Calculations on Ti2TaGe3 (Pmmm) with HSE12s yield a theoretical energy gap of 0.00 eV.
Calculations on Nb2CN (I41/amd, No. 141) with r²SCAN yield a theoretical energy gap of 0.00 eV.
With rev-vdW-DF2, we obtain for Zn2Cd4SSe5 (P3m1, No. 156) a theoretical energy gap of 0.53 eV.
With HSE06, we obtain for Ti4WIn3 intermetallic (P4/mmm, No. 123) a theoretical energy gap of 0.00 eV.
Calculations on Ti2MoPt (Fm-3m) (on the lattice of Hf2MoPt) with HSE06 yield a theoretical energy gap of 0.00 eV.
Calculations on HfSe3 (P21/m) (+1.5% uniaxial strain along [010], other dimensions held) with HSE06+D3(BJ) yield a theoretical energy gap of 0.77 eV. As measured, unstrained HfSe3 (P21/m) has a band gap of 1.02 eV.
With SCAN, we obtain for PtBiS (platinum bismuth sulfide) (P213, No. 198) a theoretical energy gap of 0.00 eV.
Calculations on dicobalt carbide (Co2C) (Pnnm, No. 58) ((001) in-plane biaxial strain of -0.75%) with HSE06 yield a theoretical energy gap of 0.00 eV.
Calculations on NiSi (Immm) with HSE06 (remark: doubtful: it relaxed to a cell whose proportions differ from the given one's by over 8%) yield a theoretical energy gap of 0.00 eV. As measured, NiSi (Pnma) has a band gap of 0 eV (a metal, no gap).
Calculations on PbHfS3Te (P3m1, No. 156) (using the HfSnS3Te cell parameters) with r²SCAN yield a theoretical energy gap of 0.00 eV.
With LDA, we obtain for Ba2SeH2 (I4/mmm, No. 139) a theoretical energy gap of 1.89 eV.
With HSE06, we obtain for Hg2AgBSe4 (I-4, No. 82) a theoretical energy gap of 0.66 eV.
With HSE06, we obtain for TaPtCu4 (F-43m) a theoretical energy gap of 0.00 eV.
With HSE06, we obtain for anatase (titanium dioxide) ((100) plane strained biaxially by +2%, remaining dimensions unchanged) a theoretical energy gap of 3.60 eV. In the lab, unstrained TiO2 (anatase, I41/amd) shows a band gap of 3.2 eV.
Calculations on Zr2CrAu (Fm-3m) (on the lattice of Zr2MoAu) with HSE06 yield a theoretical energy gap of 0.00 eV.
Calculations on Ta2WNbP4 (P-6m2) with r²SCAN yield a theoretical energy gap of 0.00 eV.
With HISS, we obtain for Mg7Se3Te4 (R3m, No. 160) a theoretical energy gap of 2.98 eV.
Calculations on lanthanum yttrium oxide (LaYO3) (P-3m1, No. 164) (5 GPa) with GW (G0W0 from r2SCAN) yield a theoretical energy gap of 5.47 eV.
With HSE06, we obtain for ZnWSe4 (C2/c) (at 3 GPa) a theoretical energy gap of 0.00 eV.
Calculations on Ba2CoIn (R3m) with HSE06 yield a theoretical energy gap of 0.00 eV.
With MN15-L, we obtain for LiCsSeO4 (F-43m, No. 216) a theoretical energy gap of 2.88 eV.
With GLLB-SC, we obtain for boron nitride (BN) (F-43m, No. 216) ((111) in-plane biaxial strain of -1%) a theoretical energy gap of 6.61 eV. Measurements on unstrained BN (zincblende, F-43m) find a band gap of 6.4 eV (300 K).
With PBEsol, we obtain for Sn2Pb2Se2TeS (Cm, No. 8) (-1.6% uniaxial strain parallel to [010]) a theoretical energy gap of 0.00 eV.
With HISS, we obtain for KNaBa2Br6 (potassium sodium barium bromide) (R3, No. 146) ((0001) in-plane biaxial strain of -1.5%) a theoretical energy gap of 6.28 eV.
Calculations on Nowotny–Juza lithium zinc nitride with HSE06@PBE yield a theoretical energy gap of 1.92 eV. As measured, it has a band gap of 1.91 eV (at an unstated temperature).
With r²SCAN, we obtain for NbW intermetallic (Fd-3m, No. 227) (-3% uniaxial strain parallel to [001]) a theoretical energy gap of 0.00 eV.
With HSE03, we obtain for Zr3Co intermetallic (Cmcm, No. 63) a theoretical energy gap of 0.00 eV.
With LDA, we obtain for In5NAs4 (R3m) a theoretical energy gap of 0.00 eV.
Calculations on barium indate (Ba2In2O5) (P21/c, No. 14) (using the Ba2Bi2O5 cell parameters) with HSE06 yield a theoretical energy gap of 2.35 eV. As measured, Ba2In2O5 (Ima2) has an optical gap of 2.94 eV (at an unstated temperature, by diffuse reflectance spectroscopy, on a polycrystal).
Calculations on ordered GaP0.5Sb0.5 (I-42d, No. 122) with HSE06 yield a theoretical energy gap of 1.57 eV.
With r2SCAN+rVV10, we obtain for Ag4Pd4Ge (silver palladium germanide) (I4/mmm, No. 139) a theoretical energy gap of 0.00 eV.
Calculations on Y4GaN5 (yttrium gallium nitride) (Immm, No. 71) with r²SCAN yield a theoretical energy gap of 1.08 eV.